When double perovskite Ba2ScTaO6 (space group Fm-3m) is calculated with MACE-MPA-0 (machine-learned potential), the volume is 14 Å³/atom. We ran SevenNet-0+D3(BJ) (machine-learned potential) on F3HSi (space group Cmc2_1, No. 36) (at 4.5 GPa) (remark: without LO-TO splitting) and found that its highest zone-center phonon is 2647 cm-1. When Co4Ni2Al3In3 (space group I4/mmm) is calculated with BEEF-vdW, the volume is 14 Å³/atom. When SiTa2 (space group P4/nmm, No. 129) is calculated with GGA-PBEsol, the theoretical band gap is 0.0 eV. In the lab, SiTa2 (I4/mcm) shows a band gap of 0 eV (metallic, no gap). When AsN3Y4 (space group Pm-3m, No. 221) is calculated with optB86b-vdW, the formation energy is -1.5 eV/atom. When O4RuW (space group I4_1md, No. 109) is calculated with SG4, the volume is 11 Å³/atom. When Ba2Zn4Al2SiGe (space group Amm2) (-2.25% uniaxial strain along [001]) is calculated with HSE, the volume is 22 Å³/atom. We ran BLYP on Mg2GeO4 (space group Fd-3m) (-1.5% uniaxial strain along [001]) and found that its volume is 11 Å³/atom. Experiment gives unstrained Mg2GeO4 (Fd-3m) a volume of 10.01 Å³/atom (diffraction).